DFT results

Within DFT-HSE06, substitutional titanium on the gallium site in ordered Al₀.₇₅Ga₀.₂₅N (No. 221) (1 in 4) is found to have a calculated max. energy gap near E_F of 2.893 eV, a calculated HOMO-LUMO gap of 0.483 eV, a net spin magnetisation per cell of 1 Bohr magnetons and a maximum local spin moment of 0.820 Bohr magnetons. Experimentally, Al0.75Ga0.25N (alloy, P63mc) has a band gap of 5.2 eV (film, doped, 295 K, photoluminescence).

Substitutional selenium on the iodine site (3-fold site) in orthorhombic barium diiodide (6.25% Se) was studied in HSE06@PBE, where its calculated max. energy gap near E_F equals 2.183 eV, its calculated HOMO-LUMO gap equals 1.772 eV, its net spin magnetisation per cell equals 1 Bohr magnetons and its maximum local spin moment equals 0.296 Bohr magnetons.

Within PBE0@PBE, Cs2Ge2Cl3Br3 (Cm) is found to have a calculated max. energy gap near E_F of 1.930 eV and a calculated HOMO-LUMO gap of 1.930 eV.

Zr substituting for In in ScInN2 (R-3m) (under +1.6% of biaxial strain in the (0001) plane ({111} on the underlying cubic axes), 1 in 7) was studied in DFT-PBEsol, where its calculated max. energy gap near E_F equals 1.514 eV and its calculated HOMO-LUMO gap equals 0.000 eV.

GaAl₂As₃ (No. 156) was studied in PBEsol+D3(BJ), where its calculated max. energy gap near E_F equals 1.068 eV and its calculated HOMO-LUMO gap equals 1.068 eV.

Within DFT-PBE, substitutional antimony on the selenium site in ordered CuAl₀.₅Ga₀.₅Se₂ (No. 82) (1 in 16) is found to have a calculated max. energy gap near E_F of 0.231 eV and a calculated HOMO-LUMO gap of 0.000 eV. Experimentally, undoped CuAl0.5Ga0.5Se2 (alloy) has a band gap of 2.21 eV (single crystal, 10 K, from A exciton series, wavelength-modulated reflectivity).

rock-salt SrS (Fm-3m) was studied in DFT-HSE06, where its calculated max. energy gap near E_F equals 3.481 eV and its calculated HOMO-LUMO gap equals 3.481 eV. Experiment gives it a band gap of 4.1 eV.

ordered Ga₀.₂Al₀.₈As (No. 44) was studied in PBE+D3(BJ), where its calculated max. energy gap near E_F equals 1.365 eV and its calculated HOMO-LUMO gap equals 1.365 eV.

Within HSE06@PBE, a neutral tellurium vacancy (site 2 of 3) in MgZn₅S₃Te₃ (No. 6) (24-atom cell) is found to have a calculated max. energy gap near E_F of 1.834 eV and a calculated HOMO-LUMO gap of 1.834 eV.

Substitutional oxygen on the nitrogen site (site 1 of 4) in ordered In₀.₅Al₀.₅N (No. 8) (6.25% O) was studied in DFT-PBEsol, where its calculated max. energy gap near E_F equals 0.886 eV and its calculated HOMO-LUMO gap equals 0.000 eV. In the lab, In0.5Al0.5N (alloy, wurtzite, P63mc) shows an optical gap of 2.56 eV (film, sputtered on sapphire, degenerate n-type 10^20-10^21 cm-3, Burstein-Moss shifted).

Substitutional cadmium on the zinc site in ordered Mg₀.₅Zn₀.₅Se (No. 156) (1 in 9) was studied in PBE+D4, where its calculated max. energy gap near E_F equals 1.590 eV and its calculated HOMO-LUMO gap equals 1.590 eV.

Neutral selenium on the silicon site in silicon(IV) selenide (No. 72) (36-atom cell) was studied in DFT-HSE06, where its calculated max. energy gap near E_F equals 1.882 eV and its calculated HOMO-LUMO gap equals 1.882 eV. Experimentally, undoped SiSe2 (phase not stated) has a band gap of 2.4 eV.